Calculations on Mn2Rh2BiSb (P-4m2) with r²SCAN+rVV10 yield a magnetic moment of 1.3 Bohr magnetons per atom. With LDA, we obtain for WHgZnO4 (Cc, no. 9) a formation energy per atom of -1.8 eV per atom. Calculations on Al4BNAs4 (R3m, no. 160) (in the Al4BNP4 lattice) with LDA yield a computed band-gap energy of 0.0 eV. With r²SCAN+D3(BJ), we obtain for 2H-SnS2 (uniaxial ε_[11-20] = +2.4%, ε⊥ = 0) a computed lowest direct band-gap energy E_dir of 2.154 eV. In experiments on unstrained SnS2 (CdI2 type (C6), P-3m1), the smallest direct gap is 2.88 eV (direct transition, optical absorption). Calculations on AlAuS2 (I4/mcm, no. 140) with GGA-PBEsol yield a formation energy per atom of -0.5 eV per atom. With r²SCAN, we obtain for CuMg3Ca2 (R-3m, no. 166) a density of 2.389 g/cm³, an avg. NN distance rNN of 3.123 Å, an a-axis lattice constant of 6.020 Å, a unit-cell parameter c of 14.39 Å and an average distance from the Cu site to its 6 nearest neighbors of 2.962 Å. Calculations on RhZrTi4 (P4/mmm, no. 123) with HSE yield an average DOS within approximately ±0.2 eV of the Fermi level of 0.565 states/eV per atom. Calculations on WRuPtNi (I-4m2) with GGA-PBEsol yield an intrinsic resistivity at 300 K of 20 micro-ohm cm. Calculations on CuAu (Pmmn, no. 59) with HSE12s (remark: doubtful: it relaxed to a cell whose proportions differ from the given one's by over 8%) yield a volume of 15 Å³ per atom. Experiment gives CuAu (P4/mmm) a volume of 14.39 Å³/atom (diffraction). With HSE, we obtain for In3NPSb (P3m1, no. 156) a computed band-gap energy of 0.0 eV. With r²SCAN+D3(BJ)-ATM, we obtain for Ca3P2O8 (C2/m, no. 12) a volume of 11 Å³ per atom. In the lab, Ca3P2O8 (R-3m) shows a volume of 11.42 Å³/atom (diffraction). Calculations on Mg4S3O5 (R3, no. 146) with r²SCAN yield a density of 2.986 g/cm³, an avg. NN distance rNN of 1.809 Å, an a-axis lattice constant of 7.513 Å, a unit-cell parameter c of 9.329 Å, an average O nearest-neighbor distance of 1.640 Å and an average S nearest-neighbor distance of 1.716 Å. With GGA-PBEsol, we obtain for WBa2O5 (C2/c, no. 15) an average electron effective mass of 0.77 m₀. With HSE, we obtain for Ta6C5 (C2/m, no. 12) an average DOS within approximately ±0.4 eV of the Fermi level of 0.267 states/eV per atom. With r²SCAN, we obtain for Al6PtNiRh4 (I4/mmm, no. 139) a formation energy per atom of -1.0 eV per atom. With GGA-PBEsol, we obtain for BaY2Se3 (P-3m1) a formation energy per atom of -1.9 eV per atom. Calculations on Ga4CdSb4Se (R3m, no. 160) with PET-OMAD-S (machine-learned potential) (remark: without LO-TO splitting) yield a highest phonon wavenumber at q = 0 (without LO–TO splitting) of 236 cm⁻¹. With r²SCAN, we obtain for K2Pd3Te4 (Fmmm) a formation energy per atom of -0.7 eV per atom. With PET-OMat-S (machine-learned potential), we obtain for AgYLaSc (P4mm, no. 99) a Voigt–Reuss–Hill shear modulus of 18.47 GPa, a VRH Young's modulus of 47.62 GPa, an elastic stiffness c11 of 65.81 GPa, an elastic stiffness c12 of 24.61 GPa, an elastic stiffness c13 of 32.87 GPa and an elastic stiffness c33 of 37.69 GPa. With GGA-PBEsol, we obtain for Au2MgGeS4 (I-4, no. 82) a formation energy per atom of -0.4 eV per atom. With GGA-PBEsol, we obtain for Ge6SiC (R3m, no. 160) (uniaxial strain ε = +0.5% along [0001]) a lowest optical-branch frequency at the BZ center (negative for an imaginary mode) of 53.93 cm⁻¹. Calculations on La2Se3 (P-3m1) with OFR2 yield a computed band-gap energy of 1.9 eV. Experimentally, La2Se3 (I-43d) has a band gap of 2.3 eV. With LDA, we obtain for In2Au3Zr2 (R-3m, no. 166) (remark: doubtful: it includes the strain energy of another functional's geometry) a formation energy per atom of -0.4 eV per atom. With GGA-PBEsol, we obtain for InCsTe2 (I-4m2, no. 119) (remark: without LO-TO splitting) a highest phonon wavenumber at q = 0 (without LO–TO splitting) of 181 cm⁻¹.